1. rhombohedral trizinc divanadate (Zn3V2O8) (R-3m, No. 166): HISS bulk modulus 141 GPa; vs experimental value: Zn3V2O8 (Cmce): bulk modulus = 115 GPa (powder, high-pressure XRD to 15 GPa)
2. trigonal C1 N3 Nb3 W1 (P3m1, No. 156), oxygen incorporated on the nitrogen sublattice (O(N)) (site 1 of 3), site fraction 1/12: r2SCAN substitution energy -1.56 eV
3. (10-10)-oriented hexagonal Ag1 Ce1 Pb1 surface (P6_3mc, No. 186), 4.2-Å-thick slab: r2SCAN work function 4.15 eV
4. Mn4AuC2As (P-6m2), (11-20) surface, 4.4 Å film: r2SCAN surface energy 1.53 J/m2
5. monoclinic F1 In1 Se1 (C2/m, No. 12), 2D form, 2-layer stack: r2SCAN+rVV10 calculated band gap 2.04 eV
6. MgCdZn2Te4 (R3m), (11-20) surface, 4.4 Å film: HSE06 calculated smallest direct gap 3.186 eV
7. triclinic Ag2 As1 O6 V1 (P-1, No. 2): HSE06 calculated widest gap near the Fermi level 2.564 eV, calculated gap between filled and empty levels 2.564 eV
8. Ga4P3As (Pm), neutral P vacancy (site 4 of 6), 32-atom cell, from the pure elements: PBEsol formation energy 3.14 eV
9. monoclinic Mo1 O6 Ta2 (C2/m, No. 12): HSEsol largest spin moment on one atom 2.148 μB
10. La4PoTe3 (Pm-3m): WC (remark: doubtful: it includes the strain energy of another functional's geometry) energy of mixing from LaPo and LaTe in the Fm-3m structure 6.001 meV/atom
11. Sr2Ca2MgIn3 (R3m): PET-OMat-S (machine-learned potential) bulk modulus 29 GPa
12. VZrCN (R-3m): r2SCAN lattice constant a 3.114 Å, lattice constant c 30.40 Å